PET-MAD-S 1.6 (machine-learned potential) run on orthorhombic Sc2In3AlN6 (space group Pmm2, #25), at p = 2 GPa finished: volume = 11.4 Å³ per atom
LDA run on Mg2ZnO3 (space group P-3m1), +2% uniaxial strain along [0001], other dimensions held finished: energy relative to the unstrained cell = 3.929 meV/atom, uniaxial stress, positive in tension = 6.807 GPa
PET-MAD-S 1.6 (machine-learned potential) run on hexagonal LiI (space group P63mc, #186), (0001) in-plane biaxial strain of -2.25% finished: energy relative to the unstrained cell = 1.852 meV/atom, mean in-plane stress, positive in tension = -0.459 GPa
PBE run on cubic HfZrMo4 (space group F-43m, #216), -1% uniaxial deformation along [001] finished: volume = 18.2 Å³ per atom
revPBE run on Ti (space group Fm-3m) finished: bulk modulus = 105 GPa [measured: Ti (α, P63/mmc): bulk modulus 108.4 GPa]
PBE+D3(BJ) run on hexagonal WMoS4 (space group P-6m2, #187) finished: volume = 17.3 Å³ per atom
HSE06 run on HfSn2GeO8 (space group Imm2) finished: theoretical band gap = 3.12 eV
PBEsol run on orthorhombic ZrTiSi2 (space group Pmmm, #47), at p = 4 GPa finished: volume = 15.4 Å³ per atom
PBEsol run on tetragonal NbFeCo3Cu3 (space group P-4m2, #115), -1.2% uniaxial deformation along [001] finished: density of states within about 0.2 eV of the Fermi level = 0.596 states/eV per atom, spin polarisation near the Fermi level = -66.49 %, largest spin moment on one atom = 2.811 μB, energy relative to the unstrained cell = 0.873 meV/atom, uniaxial stress, positive in tension = -1.870 GPa
PET-OMat-S (machine-learned potential) run on monoclinic RuPtNi2Al8 (space group C2, #5) finished: bulk modulus = 89 GPa
r2SCAN run on tetragonal Sr2FeTaO6 (space group P4/mmm, #123) finished: net magnetic moment = 0.47 μB per atom
PBE+D3(BJ) run on trigonal W2Mo2SSe7 (space group P3m1, #156), (0001) in-plane biaxial strain of -1.5% finished: volume = 19.0 Å³ per atom
PBE+D3(BJ) run on monoclinic Pt2SSe3 (space group P21/m, #11), -1% uniaxial deformation along [001] finished: volume = 19.2 Å³ per atom
PET-OMat-S (machine-learned potential) run on tetragonal In4P2AsSb (space group I-42m, #121) finished: shear modulus (Hill average) = 24.74 GPa, Young's modulus (Hill average) = 63.39 GPa, highest zone-centre vibration of the computed cell = 293.3 cm⁻¹, energy relative to the Pmm2 order = -0.617 meV/atom, Poisson's ratio (Hill average) = 0.281, Vickers hardness (empirical estimate) = 3.735 GPa
LDA run on trigonal Sn2Ti2SSe7 (space group P3m1, #156) finished: theoretical band gap = 0.00 eV
PBE+D3(BJ) run on InS (space group R3m) finished: formation energy = -0.61 eV per atom [measured: InS (Pnnm): formation enthalpy -0.7157 eV/atom (298.15 K)]
PET-OMat-S (machine-learned potential) run on rhombohedral InB3N2As2 (space group R3m, #160) finished: volume = 12.6 Å³ per atom
PBE+SOC run on cubic HgSO4 (space group F-43m, #216) finished: mean electron effective mass = 0.48 electron masses
MACE-MPA-0 (machine-learned potential) run on rhombohedral Sn3SiO8 (space group R-3, #148), +3% uniaxial deformation along [11-20] finished: volume = 10.5 Å³ per atom
PET-OMAD-S (machine-learned potential) run on rhombohedral MgHgS2 (space group R3m, #160), (0001) in-plane biaxial strain of -1.2% finished: volume = 23.5 Å³ per atom
PBEsol run on orthorhombic AuNi3Sn4 (space group Pmma, #51) finished: density of states within about 0.4 eV of the Fermi level = 0.479 states/eV per atom
SevenNet-0 (machine-learned potential) run on trigonal Hf2ZrO6 (space group P-3m1, #164) finished: volume = 11.0 Å³ per atom
PBEsol run on InGa2AlAs4 (space group Pm), +1.6% uniaxial strain along [010] finished: lattice constant a = 5.713 Å, lattice constant b = 4.145 Å, lattice constant c = 8.176 Å, density = 4.983 g/cm³, mean distance to the nearest neighbour = 2.475 Å, shortest distance from As to its first shell of neighbours = 2.444 Å
PBE run on monoclinic AuFeV2O7 (space group C2, #5), (001) in-plane biaxial strain of +1.5% finished: longest distance from V to its first shell of neighbours = 1.807 Å, strain normal to the (001) plane = -1.169 %
LDA run on orthorhombic Pb3ZrTi2O9 (space group Cmmm, #65) finished: hole mass (harmonic mean over directions) = 0.448 m_e
r2SCAN run on monoclinic HfSnGe4Si2O16 (space group Cm, #8), (100) in-plane biaxial strain of -3% finished: theoretical band gap = 3.54 eV
PET-MAD-S 1.6 (machine-learned potential) run on cubic In2Ge2O7, at p = 3 GPa finished: volume = 10.3 Å³ per atom [measured: In2Ge2O7 (C2/m) at ambient pressure: volume 12.54 Å³/atom (diffraction)]
PET-OMAD-S (machine-learned potential) run on orthorhombic GeSnSbCl (space group Amm2, #38) (remark: without LO-TO splitting) finished: highest zone-center phonon frequency = 162 cm⁻¹
r2SCAN run on trigonal SnSi2CGe2 (space group P3m1, #156), -3% uniaxial deformation along [0001] (remark: doubtful) finished: density of states within about 0.4 eV of the Fermi level = 0.081 states/eV per atom
PET-OMat-S (machine-learned potential) run on monoclinic Pt2PdNiSi4 (space group Pm, #6), (001) in-plane biaxial strain of -1% finished: energy relative to the unstrained cell = 2.026 meV/atom, mean in-plane stress, positive in tension = -2.291 GPa
PBE+U run on tetragonal LiMn2BiO4 (space group P4/nmm, #129) finished: largest spin moment on one atom = 4.520 μB
PET-OMat-S (machine-learned potential) run on rhombohedral Hf2ZrV2O10 (space group R3m, #160) finished: volume = 10.3 Å³ per atom